DFT results

| Compound | Space group | System | Theory | Remark | Result | experimental value |
|---|---|---|---|---|---|---|
| monoclinic Mn2Fe2Co | Cm | +1.2% biaxial strain in the (001) plane | vdW-DF | doubtful | electronic density of states near the Fermi level (within about 0.2 eV) 1.387 states/eV per atom; spin polarisation near the Fermi level -11.32 %; maximum local spin moment 1.454 μB | - |
| orthorhombic WTi3Si4 | Pmm2 | at 6 GPa | LDA | - | electronic density of states near the Fermi level (within about 0.2 eV) 0.493 states/eV per atom | - |
| trigonal GaAl5N6 | P31m | -2% biaxial strain in the (11-20) plane | SevenNet-l3i5 (machine-learned potential) | - | mean atomic volume 11 A^3/atom | - |
| tetragonal RuZrCrN3 | I4mm | on the lattice of HfZrCrN3 | AM05 | - | electronic density of states near the Fermi level (within about 0.2 eV) 0.552 states/eV per atom; spin polarisation near the Fermi level 63.98 %; maximum local spin moment 2.783 μB | - |
| rhombohedral CdZn3S3Se | R3m | -0.5% uniaxial strain along [0001] | r2SCAN | - | calculated bandgap 2.0 eV | - |
| cubic PdAl | Pm-3m | on the lattice of PdIn | PBE | - | electronic density of states near the Fermi level (within about 0.2 eV) 0.389 states/eV per atom; mean carrier speed at the Fermi energy 8.963 10⁵ m/s; modulus of rigidity (Hill average) 17.06 GPa; aggregate Young's modulus Y (VRH) 44.49 GPa; C11 54.72 GPa; C12 29.47 GPa | - |
| orthorhombic SiGe3O8 | Cmmm | - | RPBE | - | configurational energy (Immm ordering taken as zero) -2.303 meV per atom | - |
| scheelite-type NaO4I | I4_1/a | -1.5% biaxial strain in the (001) plane | GLLB-SC | doubtful | mh* (harmonic average over directions) 9.049 m_e | - |
| ZrTiVN3 | P3m1 | +1.6% uniaxial strain along [1-100], other dimensions held | r2SCAN | - | calculated bandgap 0.0 eV | - |
| hexagonal NbAs | P-6m2 | - | SCAN | doubtful: it includes the strain energy of another functional's geometry | ΔEf -0.8 eV atom⁻¹ | - |
| cubic CoNi3Cu8 | Pm-3m | -1.2% biaxial strain in the (110) plane | PBE | - | mean atomic volume 14 A^3/atom | - |
| monoclinic LiCo2P2O8 | C2 | - | r2SCAN | - | maximum local spin moment 2.960 μB | - |
| fluorite ZrO2 | - | - | WC | - | mh* (harmonic average over directions) 0.708 m_e | - |
| hexagonal HfN | P6_3/mmc | at 15 GPa | LAK | doubtful | mean carrier speed at the Fermi energy 5.316 10⁵ m/s | - |
| rhombohedral Cs3RbLi2In2Br12 | R3m | on the lattice of Cs3RbLi2In2Cl12 | r2SCAN+rVV10 | - | calculated minimum vertical band gap 2.894 eV | - |
| trigonal TiSiC2 | P3m1 | - | MACE-MPA-0+D3(BJ) (machine-learned potential) | - | ΔEf -0.1 eV atom⁻¹ | - |
| cubic SrTiO3 | - | - | HSE06 | - | calculated minimum vertical band gap 3.777 eV | smallest direct gap 3.85 eV (spectroscopic ellipsometry at room temperature) |
| trigonal Bi3Te2Se | P3m1 | -1.5% uniaxial strain along [1-100] | PBE+D3(BJ) | - | strain energy per atom 1.209 meV per atom; σ_uniaxial (tensile > 0) -0.764 GPa | - |
| TaNbO4 | Cmmm | - | PBE | - | electronic density of states near the Fermi level (within about 0.2 eV) 0.473 states/eV per atom | - |
| rhombohedral ZrWSiN | R3m | at 5 GPa | LDA | - | lattice parameter a 3.142 Å; lattice constant c 18.83 Å; density ρ 9.811 g/cm3; ⟨dNN⟩ 2.241 Å; shortest bond length from Si to its first coordination sphere 2.588 Å; distance from Si to its farthest first-shell neighbor 2.813 Å | - |
| monoclinic RuPtNi2Si4 | Pm | - | PBE | - | shortest bond length from Pt to its first coordination sphere 2.385 Å; distance from Pt to its farthest first-shell neighbor 2.863 Å | - |
| rhombohedral Ga5AlN6 | R3 | -1.6% biaxial strain in the (0001) plane | PET-OMat-S (machine-learned potential) | - | mean atomic volume 11 A^3/atom | - |
| orthorhombic Ga2AlNP2 | Imm2 | - | PBE | - | mean atomic volume 17 A^3/atom | - |
| PbAsSe | - | sheet | r2SCAN+rVV10 | doubtful: it includes the strain energy of another functional's geometry | ΔEf 0.1 eV atom⁻¹ | - |
| hexagonal Au2AgIn | P-6m2 | - | WC | doubtful: it includes the strain energy of another functional's geometry | ΔEf 0.0 eV atom⁻¹ | - |
| trigonal Pt2ZnSe3 | P-3m1 | - | PBEsol | - | calculated bandgap 0.0 eV | - |
| cubic LiCuAl2 | Fm-3m | - | r2SCAN | - | electronic density of states near the Fermi level (within about 0.2 eV) 0.202 states/eV per atom; mean carrier speed at the Fermi energy 9.108 10⁵ m/s | - |
| tetragonal PtCoNi6 | P4/mmm | - | PBEsol | - | density ρ 11.39 g/cm3; ⟨dNN⟩ 2.455 Å; lattice parameter a 3.544 Å; lattice constant c 7.040 Å; ⟨d⟩ from the Pt site to its 12 NNs 2.541 Å | - |
| corderoite (Hg3S2Cl2) | I2_13 | - | PBE | - | lowest zone-centre optic mode frequency (negative when imaginary) 17.89 cm⁻¹ | - |
| hexagonal Nb3C2 | P6_3/mmc | - | r2SCAN | - | density ρ 7.488 g/cm3; ⟨dNN⟩ 2.175 Å; lattice parameter a 3.174 Å; lattice constant c 15.39 Å; d_avg (Nb site to first-shell neighbours) 2.211 Å | - |
| Pb2ZnSSe2 | I-4m2 | on the lattice of Cd2ZnSSe2 | PBE | doubtful: the gap is so narrow that the bands may be inverted | mh* (harmonic average over directions) 0.790 m_e | - |
| rhombohedral GaAlP2 | R3m | +1.2% shear strain between [0001] and [1-100] | PET-OMat-S (machine-learned potential) | - | strain energy per atom 0.369 meV per atom; shear stress component 0.461 GPa | - |